Computed values

HfSi5N8 (space group F-43m, No. 216) was studied in DFT-PBEsol, where its lowest optical phonon at the zone centre (negative if imaginary) equals 194.8 cm⁻¹, its mean electronic relative permittivity equals 6.198, its long-wavelength refractive index (mean over directions) equals 2.490 and its birefringence (extraordinary less ordinary index) equals 0.000.

CsRbLu2Se4 (space group P-1) (C2/m order) was studied in HSE06@PBE, where its theoretical band gap equals 2.8 eV.

A sheet of W2MoS4Se2 was studied in HSE06@PBE, where its theoretical band gap equals 2.4 eV.

Within PET-OMAD-S (machine-learned potential), rutile MgF2 (space group P42/mnm) (-3.6% biaxial strain in the (001) plane, other dimensions held) is found to have an energy relative to the unstrained cell of 21.88 meV/atom and a mean in-plane stress, positive in tension of -9.671 GPa.

A sheet of BiTeCl (-1.6% uniaxial strain along a shortest lattice vector) was studied in SevenNet-0 (machine-learned potential) (remark: without LO-TO splitting), where its top optical phonon equals 175 cm-1.

Within PET-MAD-S 1.6 (machine-learned potential), HfZrGe2O8 (space group P2) (+1% biaxial strain in the (100) plane) is found to have a volume of 12 Å³/atom.

AlBiSc2O6 (space group R32, No. 155) was studied in PW91, where its volume equals 13 Å³/atom.

HfZrTiN3 (space group Imm2, No. 44) (biaxially strained by -1.5% in the (001) plane) was studied in rev-vdW-DF2, where its density of states within about 0.2 eV of the Fermi level equals 0.378 states/eV per atom, its energy relative to the unstrained cell equals 8.277 meV/atom and its mean in-plane stress, positive in tension equals -8.177 GPa.

Na2Zn3Te4 (space group P-43m, No. 215) was studied in HSE06@PBE, where its theoretical smallest direct gap equals 1.900 eV.

Within r²SCAN+D3(BJ), RbBe2BO3F2 (space group R32) (on the lattice of KBe2BO3F2) is found to have a mean electron mass of 0.53 m_e.

Within DFT-PBE, C15 ScAl2 is found to have a volume of 18 Å³/atom.

Within PBE+U, EuMoB2 (space group Imma, No. 74) is found to have an energy of formation of 0.1 eV/atom.

When YAl2Si2 (P-3m1) at ambient pressure is measured, the volume is 20.06 Å³/atom (diffraction). YAl2Si2 (space group P-3m1, No. 164) (at 4 gigapascals) was studied in DFT-PBE, where its volume equals 19 Å³/atom.

Ti2HfMoC4 (space group P2/m, No. 10) (under uniaxial strain of +2.4% in the [001] direction) was studied in PET-OMat-S (machine-learned potential), where its volume equals 11 Å³/atom.

CoWP (space group Pnma) was studied in LAK, where its density of states within about 0.4 eV of the Fermi level equals 0.528 states/eV per atom.

Within rev-vdW-DF2, Hg2ClI (space group I4mm, No. 107) (under uniaxial strain of +2% in the [110] direction) is found to have an energy relative to the unstrained cell of 0.944 meV/atom and a uniaxial stress, positive in tension of 0.531 GPa.

Within PBEsol+D3(BJ), Ag2ZnSiSe4 (space group I-4) is found to have a theoretical smallest direct gap of 0.670 eV.

TaNbO4 (space group P21/c, No. 14) (under biaxial strain of +3.6% in the (100) plane, other dimensions fixed) was studied in DFT-r2SCAN, where its density of states within about 0.4 eV of the Fermi level equals 0.410 states/eV per atom and its mean in-plane stress, positive in tension equals 18.93 GPa.

Within PBE+SOC, a 2D form of SnSSe (+1.5% equibiaxial in-plane strain) is found to have a mean electron mass of 0.37 m_e.

Within DFT-PBEsol, CdPbSSe (space group R3m, No. 160) (biaxially strained by -1% in the (10-10) plane) is found to have a volume of 24 Å³/atom.

BiAl3O6 (space group R3, No. 146) was studied in SevenNet-0 (machine-learned potential), where its volume equals 10 Å³/atom.

Within DFT-r2SCAN, YSc2AlN4 (space group Cm) (-0.75% biaxial strain in the (100) plane) is found to have a mean electron mass of 0.30 m_e.

Within Vashishta (force field), SiO2 (silica) (space group Pna21, No. 33) (biaxially strained by -1.5% in the (001) plane) is found to have an energy relative to the unstrained cell of 1.268 meV/atom and a mean in-plane stress, positive in tension of -0.961 GPa.

RbInSiO4 (space group P63, No. 173) was studied in HSE06@PBE, where its theoretical smallest direct gap equals 4.584 eV.